Crystal, Space group, Case, measured, Method, Remark, Formation energy [eV per atom]
TiBrCl, Fddd, -, -, PBE, -, -1.03
VW2CN2, P3m1, -, -, PBEsol, -, -0.60
Co-Cu-Al compound CoCuAl2, P-6m2, -, -, PBE, -, -0.25
barium strontium hafnium oxide (BaSrHf2O6), P4/mmm, -, -, PBEsol, -, -3.40
In3Te2S, P-3m1, -, -, RPBE+D3, doubtful: it includes the strain energy of another functional's geometry, -0.39
ordered InAs0.8Sb0.2, Cm, -, -, PBEsol, -, -0.17
ordered Ga0.5Al0.5P, Cm, "ordering with Cm symmetry, 50% of pairs unlike", -, AM05, doubtful: it includes the strain energy of another functional's geometry, -0.47
BaSrHfSnO6, P4_2/m, -, -, SevenNet-l3i5 (machine-learned potential), -, -2.80
B2 ScCd, -, -, -, r2SCAN, -, -0.34
Zr-Hg compound ZrHg3, Pm-3m, -, -, WC, -, -0.20
rock-salt CdTe, Fm-3m, -, CdTe (F-43m): formation enthalpy = -23.5 kcal/mol (298 K), PBEsol, -, -0.26
Ba2OI2, Ibam, -, -, MACE-MPA-0+D3(BJ) (machine-learned potential), -, -2.50
CdZnS2, R3m, -, -, PBEsol, -, -0.70
Fe-Co-Pt compound Fe5Co4Pt, P4/mmm, -, -, optB88-vdW, doubtful: it includes the strain energy of another functional's geometry, -0.06
6H-SiC, -, P63mc starting geometry, "formation enthalpy = -65.2 kJ/mol (6H, 298 K)", PET-OMAD-S+D3(BJ) (machine-learned potential), -, -0.31
NbPbS2, P63/mmc, -, -, PET-OMAD-S (machine-learned potential), -, -0.98
In2GaSb3, Imm2, -, -, r2SCAN, -, -0.23
sodium yttrium zirconium oxide (NaYZr2O6), Fm-3m, -, -, optB88-vdW, doubtful: it includes the strain energy of another functional's geometry, -3.27
magnesium zinc scandium oxide (MgZnSc4O8), F-43m, -, -, PBE, -, -3.10
Fe-Co-Pt compound Fe4Co3Pt, P4/mmm, -, -, RPBE, doubtful: it includes the strain energy of another functional's geometry, -0.07
tantalum zirconium sulfide (TaZrS4), P2/m, -, -, PBE, doubtful: it includes the strain energy of another functional's geometry, -1.32
lithium magnesium chromium oxide (LiMg6CrO8), P4/mmm, -, -, PBE, -, -2.52
barium titanium rhenium oxide (Ba2TiReO6), Fm-3m, -, -, MACE-MPA-0 (machine-learned potential), -, -2.68
ZrSiO4, I4_1md, -, "ZrSiO4 (phase not stated): formation enthalpy = -2024 kJ/mol, or -3.4961 eV/atom (single crystal, 298.15 K, derived from oxide decomposition equilibrium)", SevenNet-0+D3(BJ) (machine-learned potential), -, -2.91
indium aluminum antimonide (In2AlSb3), Imm2, -, -, PBEsol, -, -0.09
strontium hafnium molybdenum nitride (Sr2HfMoN4), C2/m, -, -, SevenNet-l3i5 (machine-learned potential), -, -0.96
YTiAl2O6, R3, -, -, LAK, doubtful: it includes the strain energy of another functional's geometry, -3.32
B2 RuZr, Pm-3m, -, "formation enthalpy = -137 kJ/mol, or -0.712 eV/atom (calorimetry)", PET-OMat-S (machine-learned potential), -, -0.65
tungsten manganese boride (W2MnB2), Pbam, -, -, PBE, -, -0.41
Pb4HgSeTe4, R3m, -, -, rev-vdW-DF2, -, -0.34
HfWGe2Si2, C2, -, -, PBE, -, -0.20
lithium indium gallium oxide (Li2InGaO4), P-6m2, -, -, MACE-MPA-0 (machine-learned potential), -, -1.79